Calculated properties

## Ag1 Co1 (#164)
PET-OMat-S (machine-learned potential) results
shear modulus (VRH average): 40.42 GPa
polycrystalline Young's modulus (Hill): 109.3 GPa
elastic modulus C11: 198.8 GPa
elastic modulus C12: 112.1 GPa
elastic modulus C13: 72.82 GPa
elastic modulus C33: 194.2 GPa

## Fe2 Ni7 (#162)
PET-OMat-S (machine-learned potential) results
shear modulus (VRH average): 89.92 GPa
polycrystalline Young's modulus (Hill): 198.2 GPa
ν (Hill average): 0.102
longitudinal sound velocity vl (polycrystalline): 4.801 km/s
aggregate shear-wave velocity VS: 3.196 km/s
Debye temperature (elastic): 468.5 K

## Cl3 In1 K2 (#71)
DFT (r2SCAN) results
shear modulus (VRH average): 8.26 GPa
polycrystalline Young's modulus (Hill): 21.77 GPa
ν (Hill average): 0.318
longitudinal sound velocity vl (polycrystalline): 3.440 km/s
aggregate shear-wave velocity VS: 1.777 km/s
Debye temperature (elastic): 187.2 K

## Co1 Ga1 Mn1 Ta1 (#216)
MACE-MPA-0 (machine-learned potential) results
shear modulus (VRH average): 88.62 GPa
polycrystalline Young's modulus (Hill): 232.4 GPa
elastic modulus C11: 270.6 GPa
elastic modulus C12: 172.6 GPa
elastic modulus C44: 131.8 GPa
ν (Hill average): 0.311

## strontium yttrate (#227)
MACE-MPA-0 (machine-learned potential) results
shear modulus (VRH average): 40.37 GPa
polycrystalline Young's modulus (Hill): 107.3 GPa
elastic modulus C11: 138.9 GPa
elastic modulus C12: 88.25 GPa
elastic modulus C44: 55.19 GPa
ν (Hill average): 0.330
measured: SrY2O4 (CaFe2O4 type, orthorhombic, Pnma): Young's modulus = 162 GPa (ceramic, 298 K, about 99% dense, ultrasonic pulse-echo); SrY2O4 (Pnma): shear modulus = 64 GPa (polycrystal, 99% dense, ultrasonic pulse-echo)

## Ag1 Sb1 Se3 Sr1 (#11)
PET-OMat-S+D3(BJ) (machine-learned potential) results
shear modulus (VRH average): 19.15 GPa
polycrystalline Young's modulus (Hill): 49.91 GPa
Γ-point frequency of the computational cell's topmost phonon branch: 175.0 cm-1
ν (Hill average): 0.303
longitudinal sound velocity vl (polycrystalline): 3.359 km/s
aggregate shear-wave velocity VS: 1.786 km/s

## Ag2 S1 Te2 (#12)
PET-OMAD-S (machine-learned potential) results
shear modulus (VRH average): 9.25 GPa
polycrystalline Young's modulus (Hill): 26.16 GPa
ν (Hill average): 0.414
longitudinal sound velocity vl (polycrystalline): 3.149 km/s
aggregate shear-wave velocity VS: 1.203 km/s
Debye temperature (elastic): 136.9 K

## Fe7 Ni6 Pt1 (#123)
MACE-MPA-0 (machine-learned potential) results
shear modulus (VRH average): 81.69 GPa
polycrystalline Young's modulus (Hill): 212.6 GPa
elastic modulus C11: 309.3 GPa
elastic modulus C12: 69.99 GPa
elastic modulus C13: 144.2 GPa
elastic modulus C33: 272.1 GPa